| compound | space group | case | method | remark | result | expt. |
|---|---|---|---|---|---|---|
| K2RbH2F | I4/mmm | under biaxial strain of +1.5% in the (001) plane | r2SCAN meta-GGA | - | lowest optical phonon at the zone centre (negative if imaginary) 59.32 cm⁻¹; mean electronic relative permittivity 2.376; long-wavelength refractive index (mean over directions) 1.542; birefringence (extraordinary less ordinary index) 0.001 | - |
| ZnTi2N MAX phase | - | under biaxial strain of +1% in the (0001) plane | HSE06 hybrid DFT | - | computed band gap 0.0 eV | - |
| PtS | P42/m | uniaxial strain ε = -4.5% along [110] | r²SCAN+rVV10 | - | volume 17 Å³ per atom | unstrained PtS (P42/mmc): volume 18.36 Å³/atom (diffraction) |
| β-CuCNS | P63mc | +3.6% [0001]/[1-100] shear strain | r2SCAN meta-GGA | - | static dielectric constant 5 | - |
| ordered Mo0.375W0.625 | I-4m2 | lattice parameters set to Nb3W5 values | DFT (PBEsol) | - | resistivity from phonons at 300 K (in the basal plane) 6.906 μΩ cm; resistivity from phonons at 300 K (along c) 6.878 μΩ cm; electron-phonon coupling constant λ 0.342; electrons' mean free path at 300 K 13.04 nm | - |
| TlK2RbBr4 | P2/m | under biaxial strain of +3.6% in the (001) plane | r2SCAN meta-GGA | - | lattice constant a 8.487 Å; lattice constant b 4.905 Å; lattice constant c 7.944 Å; density 3.695 g/cm³; mean distance to the nearest neighbour 3.356 Å; shortest distance from Rb to its first shell of neighbours 3.438 Å | - |
| In6P3SbAs2 | Cm | - | DFT (PBEsol) | - | elastic Debye temperature 248.6 K | - |
| Zn2BaSiGe | Imm2 | - | r2SCAN meta-GGA | - | volume 21 Å³ per atom | - |
| Ta2ScLaO8 | C2 | under biaxial strain of -3% in the (100) plane | r2SCAN meta-GGA | without LO-TO splitting | highest zone-center phonon frequency 830 cm⁻¹ | - |
| Ga3In2P4As | R3m | - | GFN1-xTB (tight binding) | without LO-TO splitting | highest zone-center phonon frequency 375 cm⁻¹ | - |
| CuGaCl4 | I-4 | - | MACE-MPA-0 (machine-learned potential) | doubtful: it relaxed to a cell whose proportions differ from the given one's by over 8% | lowest optical phonon at the zone centre (negative if imaginary) 43.85 cm⁻¹ | - |
| ordered In0.75Ga0.25Bi | I-42m | - | SOGGA11 | - | computed band gap 0.0 eV | - |
| Sn3S2BrCl | Cm | lattice parameters set to Pb3S2BrCl values | HSE06 hybrid DFT | - | computed smallest direct gap 1.540 eV | - |
| TiHfNbIr | F-43m | - | SevenNet-0 (machine-learned potential) | - | shear modulus (Hill average) 9.59 GPa; Young's modulus (Hill average) 28.29 GPa; elastic constant C11 204.3 GPa; elastic constant C12 187.2 GPa; elastic constant C44 10.36 GPa; Poisson's ratio (Hill average) 0.476 | - |
| CuPd2Zr | I4/mmm | - | DFT (PBEsol) | - | elastic constant C13 142.8 GPa; elastic constant C33 266.5 GPa; elastic constant C44 82.43 GPa; Drude plasma energy (mean over directions) 4.582 eV; Drude plasma energy (in the basal plane) 4.604 eV; Drude plasma energy (along c) 4.537 eV | - |
| Ga2InRu6Nb3 | Immm | - | DFT-LDA | doubtful: it includes the strain energy of another functional's geometry | formation energy -0.4 eV per atom | - |
| anticotunnite Li2S | - | under biaxial strain of -1% in the (100) plane | HSE06 hybrid DFT | - | computed smallest direct gap 5.156 eV | - |
| GaInCu2Te4 | I-4 | under biaxial strain of +0.75% in the (110) plane | MACE-MPA-0 (machine-learned potential) | - | energy relative to the unstrained cell 0.896 meV/atom; mean in-plane stress, positive in tension 0.638 GPa | - |
| HfSnS2Se2 | P-3m1 | -1.5% biaxial strain in the (0001) plane, other dimensions held | r²SCAN+D3(BJ) | - | mean distance to the nearest neighbour 2.603 Å; shortest distance from S to its first shell of neighbours 2.565 Å; longest distance from S to its first shell of neighbours 2.565 Å | - |
| SnAlAgSe4 | I-4 | - | DFT (PBEsol) | - | volume 26 Å³ per atom | - |
| CuZr2Hf | P4/mmm | under biaxial strain of -0.8% in the (001) plane | DFT (PBEsol) | - | volume 19 Å³ per atom | - |
| Al2Mg2Te4Se | P-3m1 | uniaxial strain ε = -1% along [1-100] | r²SCAN+D3(BJ) | - | lowest optical phonon at the zone centre (negative if imaginary) 28.40 cm⁻¹ | - |
| AlSc2YN4 | R-3m | under biaxial strain of +1.6% in the (10-10) plane | PET-OMat-S (machine-learned potential) | - | lowest optical phonon at the zone centre (negative if imaginary) 108.3 cm⁻¹ | - |
| Al4Ga3P6Sb | R3m | - | DFT-LDA | - | density of states within about 0.4 eV of the Fermi level 0.061 states/eV per atom | - |
| Rh3AgGa2 | P4/mmm | - | HSE06 hybrid DFT | - | density of states within about 0.4 eV of the Fermi level 0.322 states/eV per atom | - |
| Ta2Mo2C3 | C2/m | - | HSE06 hybrid DFT | - | density of states within about 0.2 eV of the Fermi level 0.302 states/eV per atom | - |
| ZnMg2N2 | I4/mmm | uniaxial strain ε = -1% along [100] | PET-OMAD-S (machine-learned potential) | - | mean lattice thermal conductivity at 300 K 13.96 W/(m K); lattice thermal conductivity across the c axis at 300 K 13.82 W/(m K); lattice thermal conductivity along the c axis at 300 K 14.23 W/(m K); mean lattice thermal conductivity at 300 K with a single isotope of each element 14.80 W/(m K) | - |
| WTa5 | P-3m1 | external pressure of 16 GPa | SevenNet-l3i5 (machine-learned potential) | - | lowest optical phonon at the zone centre (negative if imaginary) 91.49 cm⁻¹ | - |
| AlCa2Sr | P4mm | - | DFT (PBEsol) | - | density of states within about 0.2 eV of the Fermi level 0.842 states/eV per atom; mean Fermi velocity 3.422 10⁵ m/s; Drude plasma energy (mean over directions) 3.348 eV; Drude plasma energy (in the basal plane) 3.348 eV; Drude plasma energy (along c) 3.347 eV; resistivity times mean free path, ρλ (mean over directions) 19.24 10⁻¹⁶ Ω m² | - |
| BiZnTe | Pmn21 | - | r²SCAN+rVV10 | doubtful | density of states within about 0.2 eV of the Fermi level 0.340 states/eV per atom | - |
| Al2Ga2InAs5 | Cm | - | DFT (PBEsol) | without LO-TO splitting | highest zone-center phonon frequency 355 cm⁻¹ | - |
| Pt2Mo-type Ni2V | Immm | - | MEAM (force field) | doubtful: it relaxed to a cell whose proportions differ from the given one's by over 8% | volume 12 Å³ per atom | volume 11.57 Å³/atom (diffraction) |